First-principles data

formula, symmetry, system, method, result, expt.
AuAlS2, R-3m, "(0001) in-plane biaxial strain of +2%, no out-of-plane cell relaxation", MN15-L, theoretical bandgap energy 2.47 eV, -
CsPbCO3F, P-6m2, -, HSE, theoretical bandgap energy 4.72 eV, band gap 4.1 eV (experimental value quoted from Tran et al. 2014)
Pt3Au, P-6m2, -, r²SCAN, electron-phonon resistivity at 300 K 16.4 micro-ohm cm, -
In2Ga2AsP3, R3m, at a pressure of 2 GPa, SOGGA, lowest zone-centre optic mode frequency (negative when imaginary) 35.57 cm-1, -